First-principles data

formula, symmetry, case, method, remark, calculated band gap [eV], observed
KBi2NbO6, C2/m, -, HSE06 hybrid DFT, -, 4.08, -
BaRuPF, P4/nmm, uniaxial [100] strain of +2%, revTPSS, -, 0.00, -
C6H11NO5, P1, at 1 GPa, HSE06+D3, -, 6.53, -
C18H18Cl2N2O2, P-1, biaxially strained by -3% in the (010) plane, HSE06+D3(BJ), -, 3.77, -
La2GeBr2, P-3m1, at the lattice parameters of La2SiBr2, evGW0@r2SCAN, -, 0.64, -
Cu2BiScSe4, Amm2, -, PBE0, -, 1.64, -
Ti3Si4C7, R3m, biaxially strained by +1.6% in the (0001) plane, HLE16, -, 1.28, -
HgSbAs, R3m, -, DFT-LDA, -, 0.00, -
NiCu6, C2/m, +0.75% uniaxial strain along [010], HSE06 hybrid DFT, -, 0.00, -
In4Ga2P5As, P3m1, +1.5% uniaxial strain along [1-100], GW (G0W0@HSE06), -, 1.04, -
NaAgTa2N4, P1, -, GW (G0W0@r2SCAN), -, 2.65, -
InAl5PAs5, Pmm2, -, DFT (PBEsol), -, 1.21, -
tetradymite (Bi2Te2S), R-3m, -, HSE06+D3, -, 0.73, "band gap = 0.22 eV (polycrystal, from the Seebeck coefficient against temperature)"
BaSrSc4O8, P-31m, at the lattice parameters of BaSrAl4O8, r2SCAN meta-GGA, -, 5.15, -
Y4Ir7Pb6, Im-3m, -, HSE06 hybrid DFT, -, 0.00, -
lithium orthoantimonate (Li3SbO4), I4/mmm, -, M11, -, 9.10, -
Sc6Bi2SbTe3, C2/m, "-4.5% biaxial strain in the (001) plane, other dimensions held", HSE06 hybrid DFT, -, 0.00, -
ordered MoS0.5Te1.5, P3m1, "P3m1 site ordering, fraction of unlike pairs = 22%", LAK, -, 0.38, -
SrMgZn2Ga2, P-3m1, -, OFR2, -, 0.00, -
Ag2SiS3, P21/c, uniaxial [010] strain of +2%, r2SCAN meta-GGA, -, 1.82, -
AgZn2GaO4, I-42m, at 16 GPa, HSEsol, -, 1.51, -
SrBi2S4, R3m, -, DFT-LDA, -, 0.00, -
TiSHCl, R3m, biaxially strained by -1.6% in the (0001) plane, rVV10, -, 1.24, -
VCuSn2, P4/mmm, -, r2SCAN meta-GGA, not the ground state; doubtful, 0.00, -